With PBE, we obtain for C54 TiGe2 (space group Fddd) a crystal density of 6.618 g/cm³, an average nearest-neighbor distance ⟨dNN⟩ of 2.641 Å, an a of 5.070 Å, a unit-cell edge length b of 8.661 Å, a cell parameter along the c axis of 8.829 Å and a closest interatomic contact involving titanium of 2.641 Å. In the lab, it shows a density of 6.69 g/cm³ (TiSi2 type, X-ray) and a = 8.618, b = 5.037, c = 8.796 Å (powder XRD, on the paper's own axes).
Calculations on Li4CaB2O6 (space group Pnnm) (+3% biaxial strain in the (100) plane, other dimensions held) with PET-MAD-S 1.6 (machine-learned potential) yield a total energy per atom referenced to zero strain of 9.374 meV atom⁻¹ and an average in-plane stress (tensile positive) of 4.724 GPa.
Calculations on wurtzite CdSe (space group P6₃mc, #186) (uniaxial strain ∥ [0001]: +2%) with PBEsol (remark: without LO-TO splitting) yield a maximum zone-center phonon frequency (no LO-TO splitting) of 180 cm-1.
Calculations on ordered Na₀.₆Li₀.₄F (space group I4/mmm, #139) with r²SCAN+rVV10 (remark: doubtful: it includes the strain energy of another functional's geometry) yield a formation energy from the elements of -3.05 eV per atom.
With AM05, we obtain for ordered Mg₀.₂₅Zn₀.₇₅Se (space group P3m1, #156) a cell volume per atom of 23.4 A^3/atom.
With PBEsol, we obtain for NaSbTe₂ (space group R3̄m, #166) (+3.6% [0001] uniaxial strain, lateral dimensions fixed) an average nearest-neighbor distance ⟨dNN⟩ of 3.127 Å, a shortest Sb–neighbor distance in the first coordination shell of 3.071 Å and a first-shell Sb bond distance (max.) of 3.071 Å.
Calculations on CoCuSi₂ (space group Pmn2₁, #31) (biaxially strained by -2.25% in the (100) plane) with MACE-MPA-0 (machine-learned potential) yield a total energy per atom referenced to zero strain of 4.466 meV atom⁻¹ and an average in-plane stress (tensile positive) of -2.719 GPa.
With PBEsol, we obtain for CaPbRu₂O₆ (space group I4̄2m, #121) (at the lattice parameters of SrPbRu₂O₆) a density of states within about 0.2 eV of the Fermi energy of 0.654 states/eV per atom, a spin polarisation in the vicinity of the Fermi level of -31.17 % and a highest spin moment of any atom of 0.783 μ_B.